Computed values

- Ca₂PCl (R3̄m, #166): PET-OMat-S (machine-learned potential) volume per atom 26 Å³/atom
- HgCdMgS₃ (P3m1, #156): PBE+D3(BJ) volume per atom 24 Å³/atom
- TaVWC2 (R3m): PBE volume per atom 12 Å³/atom
- NbTiCN (R3m, #160): PBEsol volume per atom 10 Å³/atom
- YRbS₂ (R3̄m, #166): PBEsol volume per atom 26 Å³/atom; vs experimental value: volume = 26.95 Å³/atom (302 K, diffraction)
- face-centered cubic Rh: SCAN volume per atom 14 Å³/atom; vs experimental value: volume = 13.75 Å³/atom (diffraction)
- TiHf₃ (Pm3̄m, #221): LAK volume per atom 22 Å³/atom
- WVN (P4/nmm): PBEsol volume per atom 11 Å³/atom
- fcc La, +2% equibiaxial strain in (001): PBE volume per atom 38 Å³/atom; vs experimental value: unstrained La (Fm-3m): volume = 37.30 Å³/atom (diffraction)
- Nb3Sb (Pm-3n): rev-vdW-DF2 volume per atom 18 Å³/atom; vs experimental value: volume = 18.24 Å³/atom (diffraction)
- cubic SrCl₂, -1% equibiaxial strain in (110): PBE+D3(BJ) volume per atom 28 Å³/atom; vs experimental value: unstrained SrCl2 (Fm-3m): volume = 28.30 Å³/atom (diffraction)
- ScLa₃P₄ (Pm3̄m, #221): PBEsol volume per atom 25 Å³/atom
- rock-salt SnAs (Fm3̄m, #225): r2SCAN volume per atom 24 Å³/atom
- Cu2O (Pn-3m), +1% biaxial strain in the (001) plane: PET-OMat-S (machine-learned potential) volume per atom 13 Å³/atom; vs experimental value: unstrained Cu2O (Pn-3m): volume = 12.96 Å³/atom (diffraction)
- B1 NbC, at 10 gigapascals: MACE-MPA-0 (machine-learned potential) volume per atom 11 Å³/atom; vs experimental value: NbC (Fm-3m) at ambient pressure: volume = 11.16 Å³/atom (diffraction)
- fluorite-type CoSi2 (Fm-3m), -0.75% uniaxial strain along [001]: PBEsol volume per atom 12 Å³/atom; vs experimental value: unstrained CoSi2 (Fm-3m): volume = 12.87 Å³/atom (diffraction)
- laurite (RuS₂): PBE volume per atom 15 Å³/atom; vs experimental value: volume = 14.72 Å³/atom (diffraction)
- AlLaGe (P4/nmm, #129): PBEsol volume per atom 22 Å³/atom; vs experimental value: AlLaGe (I41md): volume = 23.23 Å³/atom (diffraction)
- SiGe (P6̄m2, #187), -1.2% equibiaxial strain in (101̄0): GFN1-xTB (tight binding) volume per atom 23 Å³/atom
- TaHfSi (Ima2, #46): PBEsol volume per atom 17 Å³/atom
- B1 ScSe: PBE+SOC volume per atom 21 Å³/atom; vs experimental value: volume = 20.09 Å³/atom (diffraction)
- AlIn₂PSb₂ (I4̄m2, #119): PET-OMAD-S (machine-learned potential) volume per atom 29 Å³/atom
- cubic BAs (F4̄3m, #216): SCAN volume per atom 14 Å³/atom; vs experimental value: volume = 13.63 Å³/atom (diffraction)
- beta-AgLi (Pm3̄m, #221): PBE+D3 volume per atom 15 Å³/atom; vs experimental value: volume = 15.90 Å³/atom (diffraction)